According to SevenNet-0 (machine-learned potential), I4 K1 Na3 [Cmmm] (remark: without LO-TO splitting) has a highest-frequency Γ mode without LO–TO splitting of 139 1/cm. At the HSE06 level, Pt1 Rh1 Ti1 Zn1 [I-4m2] shows a computed bandgap of 0.0 eV. According to r²SCAN, Mo3Co2Cu3 [P-62m] has a V/N of 13 Å³ per atom. At the PET-OMat-S+D3(BJ) (machine-learned potential) level, Al3 B2 In2 Sb7 [R3m] shows a G_Hill of 24.16 GPa, a Young's modulus E in the Hill approximation of 63.03 GPa, an elastic tensor component C11 of 81.06 GPa, an elastic tensor component C12 of 34.01 GPa, an elastic tensor component C13 of 35.69 GPa and an elastic tensor component C33 of 118.6 GPa. At the PBEsol level, Cd1 Hg3 Mg1 Se5 [Imm2] (pressurized to 4.5 GPa) shows a R at 589 nm of 31.04 %, an optical constant n at 589 nm of 3.320 and an extinction coefficient k at 193 nm of 1.757. At the DD-r2SCANH level, KLi3H4Se4 [P2] shows a computed bandgap of 5.1 eV. According to r2SCAN+D4, mercurous fluoride (HgF) [Fm-3m] (remark: doubtful: it includes the strain energy of another functional's geometry) has an energy relative to the I4/mmm phase of 420.2 meV/atom. According to HISS, Au2 Cu1 Sb4 [R-3m] (remark: doubtful: the k-mesh, or the interpolation on it, may be too coarse) has an electronic DOS in a window of about ±0.2 eV centered on the Fermi energy of 0.312 states/eV per atom. At the mBJ level, P4 Sn3 [P-43m] (+1.6% isotropic strain within the (111) plane) shows a directionally averaged hole effective mass (harmonic mean) of 0.369 m0 and a median of the optical transition energies of 3.995 eV. According to PBEsol, silver indium selenide (AgInSe2) [R-3m] (-1% uniaxial strain parallel to [11-20]) has an electronic DOS in a window of about ±0.2 eV centered on the Fermi energy of 0.370 states/eV per atom, a mean Fermi speed of 4.709 10⁵ m/s, a total energy per atom referenced to zero strain of 0.511 meV/atom and a uniaxial stress (tension positive) of -0.706 GPa. At the HSEsol level, cubic lanthanum dihydride shows an electronic DOS in a window of about ±0.2 eV centered on the Fermi energy of 0.243 states/eV per atom, a mean Fermi speed of 6.573 10⁵ m/s, a G_Hill of 37.34 GPa, a Young's modulus E in the Hill approximation of 94.95 GPa, an elastic tensor component C11 of 97.57 GPa and an elastic tensor component C12 of 55.12 GPa. At the PET-OMat-S (machine-learned potential) level, Ge1 Ir8 [I4/mmm] (+3% isotropic strain within the (110) plane) shows a V/N of 15 Å³ per atom. According to PET-MAD-S 1.6 (machine-learned potential), C1 Nb3 Si1 [Cmcm] (remark: without LO-TO splitting) has a highest-frequency Γ mode without LO–TO splitting of 685 1/cm. At the MACE-MPA-0 (machine-learned potential) level, Ga1 In1 P2 [P3m1] (+1.5% isotropic strain within the (0001) plane) shows a V/N of 24 Å³ per atom. At the SCAN+rVV10 level, As5 S1 Y6 [C2/m] shows an electronic DOS in a window of about ±0.4 eV centered on the Fermi energy of 0.162 states/eV per atom. At the HSE06 level, P3 Ta2 [C2/m] shows a formation enthalpy of -0.7 eV/atom. At the PBEsol level, Ni1 Si2 Ti1 V2 [R-3m] (-1.5% isotropic strain within the (0001) plane) shows a total energy per atom referenced to zero strain of 3.728 meV/atom and a half-trace of the in-plane stress tensor (compression negative) of -2.274 GPa. According to optB88-vdW, Br10 K1 Li1 Sn4 [I422] has a V/N of 31 Å³ per atom. At the r²SCAN level, Ga8 Hf1 Mn3 [P3m1] shows a formation enthalpy of 0.0 eV/atom. According to r²SCAN, Cu2YMnSe4 [I-42m] has a V/N of 24 Å³ per atom. According to r²SCAN, Al5 Nb1 Ti2 [I4/mmm] (shear strain of +4.5% between the [100] and [001] directions) has a nearest-neighbor distance averaged over all atoms of 2.735 angstrom, a shortest Al–neighbor distance in the first coordination shell of 2.704 angstrom and a d_max from Al to its first coordination shell of 2.944 angstrom. According to PBEsol, Mn1 Mo1 P2 [P6_3/mmc] has a bulk modulus of 205 GPa. According to r²SCAN, Bi2CF2 [P-3m1] has an elastic tensor component C44 of 42.89 GPa, a VRH Poisson's ratio of 0.323, a v_L (polycrystal) of 3.627 km s⁻¹, a polycrystalline shear wave velocity of 1.855 km s⁻¹ and a Debye characteristic temperature from elastic data of 241.0 K. According to HSE06, Co2 Y3 Zn4 [P-6] has a formation enthalpy of -0.1 eV/atom. At the LDA level, Ti2Se3 [R-3m] (+1% uniaxial strain along [11-20]) shows an electronic DOS in a window of about ±0.2 eV centered on the Fermi energy of 0.904 states/eV per atom. At the PET-MAD-S 1.6 (machine-learned potential) level, Ag1 O6 Pd1 Pt2 [Cmmm] (+2.4% isotropic strain within the (001) plane) shows a total energy per atom referenced to zero strain of 13.90 meV/atom and a half-trace of the in-plane stress tensor (compression negative) of 7.684 GPa. At the LDA level, SnSTe [P21/m] shows a computed bandgap of 0.0 eV. At the MACE-MPA-0 (machine-learned potential) level, Ge1 Pd1 Y2 [P2_1/m] shows a bulk modulus of 75 GPa. According to rVV10, Pt4 S1 Se9 Ti1 [P3m1] has an elastic tensor component C44 of 19.68 GPa and a VRH Poisson's ratio of 0.268. According to LDA (VWN), Ag1 Co1 Ru1 [Pmm2] has an electronic DOS in a window of about ±0.2 eV centered on the Fermi energy of 1.420 states/eV per atom, an electron spin polarization in an energy window around E_F of -51.37 % and a highest spin moment of any atom of 1.757 Bohr magnetons. According to MACE-MPA-0 (machine-learned potential), Si6 Ta1 V2 [C222] (pressurized to 5 GPa) has a V/N of 13 Å³ per atom. At the rVV10 level, 1T-platinum disulfide [P-3m1] shows a computed bandgap of 0.3 eV. In experiments on PtS2 (P-3m1), the band gap is 0.7 eV (powder, quoted from Hulliger).